* Ti5O2 (C2/c): PBEsol+DMFT maximum PM-phase persistent d-shell moment 0.124 μ_B, largest unscreened (instantaneous) d-shell local moment 1.622 μ_B, quasiparticle mass enhancement factor m*/mb 1.235
* Mg3Au2Ag2 (R-3m, No. 166): MACE-MPA-0 (machine-learned potential) V/N 18 Å³/atom
* SrFeO6I (P312, No. 149), neutral I_{i} defect, 27-atom supercell: revTPSS (remark: not the ground state) calculated largest spacing between adjacent energy levels near the Fermi level 0.429 eV, calculated energy separation between the highest filled and lowest empty states 0.127 eV
* Ir2ZnGa (Fm-3m, No. 225), Cd_{Ga} defect, 1 out of 8: HSE06 density of states N(E) averaged over approximately EF ± 0.4 eV 0.226 states/eV per atom
* ordered Sn0.5Ge0.5 (R-3m, No. 166), Si_{Sn} defect (next to 4 Ge), 1 out of 16: AM05 density of states N(E) averaged over approximately EF ± 0.4 eV 0.113 states/eV per atom
* Ti6Mo2SiC3 (C2), neutral Mo vacancy, 24-atom cell, from the pure elements: PET-OMAD-S (machine-learned potential) formation energy E_f 0.1 eV
* Li2SrSe2 (P-3m1, No. 164), neutral Va_{Sr} defect, supercell size: 30 atoms, reference: pure elements: SOGGA (remark: doubtful) formation energy E_f 6.8 eV
* Pd12In3Sn (P4/mmm, No. 123), neutral Va_{In} defect (site 1 of 2), supercell size: 32 atoms, reference: pure elements: PET-OMAD-S (machine-learned potential) formation energy E_f 3.6 eV
* LaSO (Cmce), (110) surface, 10.7 Å film: r2SCAN+D4 electron affinity 1.6 eV
* Co2GaAl (Fm-3m), (110) surface, 6.0 Å film: r2SCAN (remark: doubtful: the cells may be in different spin or electronic states, so their differences needn't come from the stated change) vacuum work function 4.9 eV
* InGa2AlO6(11-20) surface (R-3, No. 148), 5.2 Å slab: PBEsol electron affinity 5.0 eV
* tetradymite-type Sb2SeTe2, Br_{Te} defect, 1 out of 14: HSE06+D3(BJ) calculated largest spacing between adjacent energy levels near the Fermi level 0.408 eV, calculated energy separation between the highest filled and lowest empty states 0.000 eV [observed: undoped Sb2SeTe2 (R-3m): band gap 0.34 eV (296 K, optical transmission)]
* TaWMoP3 (R3, No. 146), vanadium replacing Ta, 1 out of 4: GAM substitutional energy -0.1 eV
* AlPSe3 (R3), sheet, 2 layers: LDA (remark: doubtful) ionization potential (IP) 4.6 eV
* Zr3TiSeTe7 (P3m1): GAM density of states N(E) averaged over approximately EF ± 0.4 eV 0.476 states/eV per atom
* Hf2Ge (P-62m, No. 189), neutral Va_{Ge} defect (site 2 of 2), 27-atom supercell: HSE12s density of states N(E) averaged over approximately EF ± 0.4 eV 0.450 states/eV per atom
* Sr2AgO2Br(11-20) surface (R-3m, No. 166), 8.0 Å slab: optB86b-vdW (remark: doubtful: it includes the strain energy of another functional's geometry) surface energy 0.8 J m⁻²
* Mn2Ni12InGa (I4/mmm, No. 139): PBEsol+DMFT maximum PM-phase persistent d-shell moment 3.418 μ_B, largest unscreened (instantaneous) d-shell local moment 3.612 μ_B
* La3ZrSb5 (P63/mcm): LDA density of states N(E) averaged over approximately EF ± 0.4 eV 0.347 states/eV per atom
* Mg3Cd3STe5 (P3m1, No. 156): PBE0 calculated largest spacing between adjacent energy levels near the Fermi level 2.101 eV, calculated energy separation between the highest filled and lowest empty states 2.101 eV
* Ca2Pd2Bi(100) surface (P4/mbm, No. 127), 11.6 Å slab: r2SCAN surface energy 0.8 J m⁻²
* Mg2ZnSSe2 (Cmc21, No. 36): HSE06 cell length a 12.36 Å, lattice constant b 7.085 Å, cell parameter along the c axis 6.588 Å
* Mg2Pb3S3Se2(11-20) surface (R3m, No. 160), 6.0 Å slab: HSE06 ionization potential (IP) 4.9 eV
* ordered W0.5Mo0.5Ge2(110) surface (P4/mmm, No. 123), 9.3 Å slab: r2SCAN+SOC density of states N(E) averaged over approximately EF ± 0.2 eV 0.578 states/eV per atom
* Cr2SbTe6 (P-31m, No. 162): LDA+SOC (remark: not the ground state) net spin moment 0.5 μB per atom
* MgSc2Fe (P4/mmm), (110) surface, 4.4 Å film: r2SCAN+rVV10 net spin moment 0.3 μB per atom
* AgLiCdSiSe4 (I-4, No. 82): PET-OMAD-S+D3(BJ) (machine-learned potential) V/N 23 Å³/atom
* Ca3Mg2NbO6 (C2): WC (remark: doubtful: it includes the strain energy of another functional's geometry) mixing energy relative to Mg5NbO6 and Ca5NbO6 in the C2/m structure 31.60 meV per atom
* ReSeTe (P-1, No. 2), atomically thin sheet, 2 layers thick: MACE-MPA-0+D3(BJ) (machine-learned potential) cleavage energy 0.7 J m⁻²
* BaPdIn (C2/m), (010) surface, 9.5 Å film: r2SCAN+SOC vacuum work function 3.1 eV
* C15 TiCo2 (Fd-3m), Sn substituting for Co, 1 in 16: r2SCAN cell length a 6.669 Å, mean dopant-site bond length (CN = 6) 2.461 Å, ΔV/V (per-atom volumes) 4.216 %
* Gd2SiO5 (P21/c, No. 14), Sb_{Si} defect, 1 out of 4: HSE06 (remark: doubtful) calculated largest spacing between adjacent energy levels near the Fermi level 2.350 eV [observed: undoped Gd2SiO5 (P21/c): band gap 5.95 eV]